Computed values

At the r²SCAN, Reuss's bound at 300 K level, Fe₂₃Hf₆ in Fm3̄m shows a bulk modulus (Reuss bound) at room temperature calculated with r²SCAN of 147.6 GPa.
In experiments on WSeS (P3m1), the optical gap is 1.9 eV (film, 1 layer, 0 K, photoluminescence). According to DD-r²SCANH with spin-orbit coupling, WSeS in P6̄m2 has a theoretical VBM–CBM gap of 1.15 eV.
According to r²SCAN+rVV10, Sb₂O₃Cl₃ in R32 has a crystallographic density D_x of 4.40 g/cm³, a formation energy ΔE_cp relative to the most competing phases of 239 meV per atom, an E_coh of 3.28 eV atom⁻¹ and a total DOS at the Fermi energy of 0.31 per eV per atom.
At the DFT (PBEsol) level, Ga₂NbTi₈SbH₃ in P4/mmm shows an elastic shear modulus of 45 GPa and a modulus of elasticity in tension of 122 GPa.
According to r2SCAN meta-GGA, Cr3Os7C2 in P-6m2 has a crystallographic density D_x of 17.49 g/cm³, a formation energy ΔE_cp relative to the most competing phases of 58 meV per atom, an E_coh of 6.82 eV atom⁻¹ and a total DOS at the Fermi energy of 0.56 per eV per atom.
At the r2SCAN meta-GGA level, the (211) surface of SnAlPt₆ in Fm3̄m shows a surface energy per unit area of 1.80 J m⁻².
At the r2SCAN meta-GGA level, Al₂Os₂RuGe₃ in P4̄n2 shows an elastic shear modulus of 106 GPa and a modulus of elasticity in tension of 269 GPa.
According to HSE06+D3, GaIn₂AsSe₃ in P3m1 has a formation enthalpy of -0.57 eV atom⁻¹.
According to r²SCAN+U, Ag2CuO4 in Pc has an incompressibility of 85 GPa.
According to r²SCAN+rVV10, BaSn2Te3 in P-3m1 has a total magnetic moment per atom of 0.00 μ_B/atom.
At the G₀W₀@r²SCAN (with r²SCAN's spin-orbit coupling added) level, InTaCN₂F₄ in I4̄m2 shows a theoretical G0W0+SOC direct band gap of 4.99 eV and a theoretical difference between the direct and fundamental band gaps (G0W0+SOC) of 0.03 eV.
According to HSE06 with spin-orbit coupling where it matters, at 300 K, RuSiSe in Pmn2₁ has a valence-band DOS effective mass m_d* from HSE06 of 0.60 m_e.
According to r²SCAN+rVV10, VWReB6 in R-3m has an elastic shear modulus of 263 GPa and a modulus of elasticity in tension of 623 GPa.
Experimentally, GaLiTe2 (I-42d) has a band gap of 2.41 eV. According to r²SCAN+rVV10, chalcopyrite GaLiTe₂ has a theoretical E_g (direct) of 2.23 eV.
According to r2SCAN meta-GGA, Pd3GeO8 in R-3m (temperature: 300) has a largest principal value of the r2SCAN BTE lattice thermal conductivity tensor at room temperature of 55.52 W/mK, a lattice contribution to the thermal conductivity at room temperature (directional average, single isotope per element, r2SCAN + BTE) of 57.94 W/mK, a four-phonon contribution to the total scattering rate of heat-carrying phonons at room temperature (BTE, r2SCAN) of 2.0 %, a MFP below which phonons contribute 50% of κ_lat at room temperature (r²SCAN, BTE) of 205.7 nm, a κ_L along a at room temperature (BTE, r2SCAN) of 53.23 W/mK and a phonon thermal conductivity along b at room temperature from r²SCAN Boltzmann transport calculations of 53.23 W/mK.
At the r2SCAN meta-GGA level, the (021) surface of NbGe₂ in Cmcm shows a WF of 4.64 eV.
At the r²SCAN, with HSE06's ε∞ level, WCrYO₆ in P312 shows a wavenumber of the highest vibrational mode at the Brillouin zone center with TO–LO splitting of 805 1/cm and a static birefringence Δn(0) of 0.2.
At the Boltzmann equation in r²SCAN+U level, Ag2Ni3Mn3FePd(PO4)6 in C2 (temperature: 300) shows a r2SCAN+U average phonon linewidth-to-frequency ratio at room temperature of 3.0 % and a proportion of κ_lat due to intermode phonon tunnelling at room temperature (Boltzmann transport, r²SCAN+U) of 38.31 %.
At the HSE06 hybrid DFT level, BiAgO₂ in R3̄m shows a theoretical E_g (direct) of 3.04 eV.
At the r2SCAN meta-GGA level, CuLaGe₃ in I4mm shows a cell volume per atom of 19.7 Å3/atom.
When In0.8Ga0.2N (alloy, P63mc) is measured, the band gap is 0.98 eV (film, 10 K, photoluminescence). According to r²SCAN+rVV10, ordered In₀.₈Ga₀.₂N in Pna2₁ has a theoretical VBM–CBM gap of 0.37 eV.
At the r2SCAN meta-GGA level, WTa₈ in I4/mmm shows an elastic shear modulus of 74 GPa and a modulus of elasticity in tension of 198 GPa.
At the anisotropic Eliashberg theory in r²SCAN level, InRhZr in P6̄2m shows an anisotropic Eliashberg T_c (r2SCAN) of 6.4 K.
At the r2SCAN meta-GGA level, Hf₂KCs₃O₆ in Ama2 shows a crystallographic density D_x of 5.98 g/cm³, a formation energy ΔE_cp relative to the most competing phases of 17 meV per atom and an E_coh of 5.42 eV atom⁻¹.
At the r²SCAN+D4 level, W2SeS3 in P-6m2 shows a cell volume per atom of 18.8 Å3/atom.
According to DFT (PBEsol), VTi₄C₅ in I4/m has a formation enthalpy of -0.83 eV atom⁻¹.
At the HSE06 hybrid DFT level, PdHfO4 in Imma shows a theoretical VBM–CBM gap of 2.20 eV.
According to HSE06 hybrid DFT, Cr₂MoNd₃B₁₂ in C2/m (remark: 4f levels left out) has a theoretical VBM–CBM gap of 0.00 eV.
According to r2SCAN meta-GGA, ScVCoB6 in Pmma has a highest zone-centre vibrational wavenumber excluding the longitudinal-optical (LO) shift of 980 1/cm, a lowest optic-mode frequency ω_opt,min of 200 1/cm and a root mean square phonon frequency ω_rms of 572 1/cm.
According to r2SCAN meta-GGA, the (210) surface of ordered Mg₀.₇₅Zn₀.₂₅O in Pm3̄m has a surface energy per unit area of 1.68 J m⁻².
According to r2SCAN meta-GGA, Al₃Co₂Mn₅V₂ in P3̄m1 has a cell volume per atom of 12.9 Å3/atom.
At the r2SCAN meta-GGA level, Be(OH)2 in P212121 shows an incompressibility of 60 GPa.